Task: estimate the r2SCAN+U result for V₂SiO₆ (C2/m, #12).
Answer: volume 11.7 Å³ per atom

Q: What does SCAN give for Ba3Sc2Cr2Si2O5 (I4/mmm)?
A: The volume is 17.9 Å³ per atom.

Q: What does r2SCAN+rVV10 give for Hf₂GeO₅ (Pnma, #62) (no spin)?
A: The volume is 12.6 Å³ per atom.

Task: estimate the r²SCAN result for V₄O₅ (I4/m, #87).
Answer: volume 9.9 Å³ per atom

Task: estimate the r²SCAN result for ordered Sn₀.₅Ge₀.₂₅Si₀.₂₅ (P2/m, #10).
Answer: volume 29.0 Å³ per atom

Q: What does r²SCAN give for Co3Ga (P4/mmm)?
A: The volume is 11.5 Å³ per atom.

Q: What does r2SCAN+rVV10 give for SeO (P2₁, #4)?
A: The volume is 17.8 Å³ per atom.

Task: estimate the r²SCAN result for Ti4Mn4N (P4/mmm).
Answer: volume 13.8 Å³ per atom

Task: estimate the r2SCAN+rVV10 result for Zn3TeSe2O4 (P1).
Answer: volume 16.9 Å³ per atom

Task: estimate the HSE result for AlGe3N5 (C2/m).
Answer: volume 11.9 Å³ per atom

Q: What does r2SCAN+rVV10 give for AlO(NO₃) (P2₁/c, #14)?
A: The volume is 11.1 Å³ per atom.

Task: estimate the r²SCAN result for Ag₃InGeO₅ (Pna2₁, #33).
Answer: volume 15.0 Å³ per atom

Task: estimate the r²SCAN result for Sr₃Cu₂O₄ (Pmmn, #59) (no spin).
Answer: volume 15.1 Å³ per atom

Task: estimate the r²SCAN result for CuBeTiPN₄ (I4̄, #82).
Answer: volume 9.6 Å³ per atom

Task: estimate the r²SCAN result for NbO (P4/m, #83).
Answer: volume 13.7 Å³ per atom
In experiments on NbO (Pm-3m), the volume is 12.44 Å³/atom (diffraction).

Task: estimate the HSE result for MnPdCl₆ (R3̄, #148).
Answer: volume 22.4 Å³ per atom

Task: estimate the r2SCAN+U result for TiIrF₅ (Cmmm, #65).
Answer: volume 17.3 Å³ per atom

Q: What does r2SCAN+U give for CoPdZrO₆ (Pca2₁, #29)?
A: The volume is 10.1 Å³ per atom.

Q: What does r2SCAN+U give for MnTa₂O₆ (P4₂/mnm, #136)?
A: The volume is 11.8 Å³ per atom.
In experiments on MnTa2O6 (Pbcn), the volume is 11.71 Å³/atom (diffraction).

Task: estimate the r²SCAN result for CaZr₅C₃ (Cm, #8).
Answer: volume 18.3 Å³ per atom

Task: estimate the vdW-DF3-opt2 result for RhSbS₃ (Pnma, #62).
Answer: volume 19.5 Å³ per atom

Q: What does r2SCAN+U give for FeMoO4 (P2/c)?
A: The volume is 11.2 Å³ per atom.

Task: estimate the r2SCAN+rVV10 result for SnMo2O7 (P2/c).
Answer: volume 12.9 Å³ per atom

Task: estimate the r2SCAN+rVV10 result for Ge₃C₃Sb₂ (P1̄, #2).
Answer: volume 20.8 Å³ per atom

Q: What does r²SCAN give for SrAl₃Ge₂ (P3̄m1, #164)?
A: The volume is 20.9 Å³ per atom.

Q: What does r²SCAN give for MnFeAl₄ (P4/mmm, #123) (no spin)?
A: The volume is 12.7 Å³ per atom.

Q: What does r2SCAN+rVV10 give for Bi2GeS5 (Cmc21)?
A: The volume is 24.6 Å³ per atom.

Q: What does r²SCAN give for Ga₈Si (P4₂/n, #86)?
A: The volume is 19.1 Å³ per atom.

Q: What does r2SCAN+rVV10 give for Mg₉N₂Te₆ (I4̄3m, #217)?
A: The volume is 24.9 Å³ per atom.

Task: estimate the r²SCAN result for Hf2Zr2Mn6InGa (R-3m).
Answer: volume 17.3 Å³ per atom

Q: What does r²SCAN give for FeNbO₄ (C2/m, #12)?
A: The volume is 12.7 Å³ per atom.
As measured, it has a volume of 12.11 Å³/atom (diffraction).

Q: What does r²SCAN give for K₂Fe₂TiO₆ (C222₁, #20)?
A: The volume is 17.6 Å³ per atom.